Calculated properties

LaLuAl2O6 (R32), +2.4% biaxial strain in the (0001) plane
functional: PET-MAD-S 1.6 (machine-learned potential)
V/N: 10.8 Å3/atom

Y$_{2}$HfGeO$_{7}$ (Cm)
functional: MACE-MPA-0 (machine-learned potential)
bulk elastic modulus: 110 GPa

kagome FeSn (P6/mmm)
functional: LDA
remark: not the ground state
average DOS within approximately ±0.2 eV of the Fermi level: 0.800 states/eV per atom
spin polarisation of the electronic states near the Fermi level: -24.65 %
largest local spin magnetic moment μ$_{spin}$: 1.965 Bohr magnetons
observed: ordered moment 1.85 μB (hexagonal kagome (CoSn type), for Fe, 100 K)

ScHgC$_{2}$ (P4/nmm)
functional: PBE
average DOS within approximately ±0.2 eV of the Fermi level: 0.406 states/eV per atom

MnNbO$_{4}$ (Cmmm), at 4 GPa
functional: PBEsol
cell parameter a: 6.431 Å
b: 6.512 Å
unit-cell edge length c: 3.001 Å
ρ$_{calc}$: 5.598 g/cm^3
average nearest-neighbor distance: 1.948 Å
average distance from the Mn site to its 6 nearest neighbors: 1.949 Å
observed: MnNbO4 (rutile, P42/mnm) at ambient pressure: density 5.02 g/cm³ (293 K, pycnometry)

CoAg$_{3}$ (P$\bar{6}$m2), -2% biaxial strain in the (0001) plane
functional: RPBE
computed bandgap energy: 0.00 eV

YNbO$_{4}$ (P2$_{1}$/c), +2.4% uniaxial strain along [001]
functional: PBE
first-shell Nb bond distance (max.): 2.078 Å
average Poisson strain: -0.789 %

Mg$_{3}$S$_{2}$Se (P3m1)
functional: PW91
remark: doubtful: it includes the strain energy of another functional's geometry
formation energy from the elements: -1.41 eV/atom

TiN (P63/mmc)
functional: PBEsol
V/N: 9.6 Å3/atom
observed: TiN (Fm-3m): volume 9.49 Å³/atom (diffraction)

In$_{4}$Ga$_{2}$Se$_{5}$S, atomically thin sheet, +1.5% biaxial strain in its plane
functional: PBE
remark: doubtful
electron affinity (EA): 4.39 eV

Fe$_{3}$CoNi$_{8}$ (Pmmm), -0.75% biaxial strain in the (100) plane
functional: EAM (force field)
E$_{strain}$: 0.596 meV atom⁻¹
⟨σ$_{∥}$⟩ (tension positive): -1.188 GPa

Ga2AlBN4 (Pm), on the lattice of In2AlBN4
functional: LDA
remark: doubtful
harmonic mean of the directional hole effective masses: 0.426 m_e

TiSnS$_{3}$Se (P3m1)
functional: PBE+D3(BJ)
average DOS within approximately ±0.2 eV of the Fermi level: 0.605 states/eV per atom
spin polarisation of the electronic states near the Fermi level: 13.07 %
largest local spin magnetic moment μ$_{spin}$: 0.086 Bohr magnetons

SnSi7C8 (P3m1), +2.25% shear strain between [11-20] and [0001]
functional: GFN1-xTB (tight binding)
computed direct band gap: 2.473 eV

Cu2CaSnSe4 (I-42m)
functional: PET-OMAD-S+D3(BJ) (machine-learned potential)
remark: doubtful: it relaxed to a cell whose proportions differ from the given one's by over 8%; without LO-TO splitting
ω$_{max}$(Γ): 246 cm^-1

Ga$_{4}$AlPAs$_{4}$ (I$\bar{4}$m2)
functional: PBEsol
m$_{e}$*: 0.06 m_e

MgLa$_{2}$Ge$_{2}$ (P4/mbm)
functional: PBEsol
average DOS within approximately ±0.2 eV of the Fermi level: 0.380 states/eV per atom

MoNbWC$_{3}$ (P3m1)
functional: MACE-MPA-0 (machine-learned potential)
formation energy from the elements: -0.08 eV/atom

BiScSTe$_{2}$, atomically thin sheet, +2% biaxial strain in its plane
functional: WC
computed direct band gap: 0.825 eV

Cd$_{5}$STe$_{4}$ (R3m)
functional: PBE
remark: doubtful: the gap is so narrow that the bands may be inverted
m$_{e}$*: 0.05 m_e

TiNbRu$_{4}$PtAl$_{3}$ (Amm2)
functional: PBEsol
ρ$_{calc}$: 9.665 g/cm^3
average nearest-neighbor distance: 2.554 Å
cell parameter a: 3.110 Å
b: 4.280 Å
unit-cell edge length c: 21.19 Å
average distance from the Pt site to its 14 nearest neighbors: 2.835 Å

AgTiCo$_{6}$C$_{2}$ (P4/mmm)
functional: MACE-MPA-0 (machine-learned potential)
V/N: 10.7 Å3/atom

NaFeNbO$_{4}$ (P4$_{3}$22)
functional: r2SCAN
magnetic moment per atom: 0.00 Bohr magnetons per atom

ReRu (P3m1), +3% biaxial strain in the (0001) plane
functional: PBEsol
out-of-plane strain ε$_{⊥}$ for the (0001) orientation: -1.865 %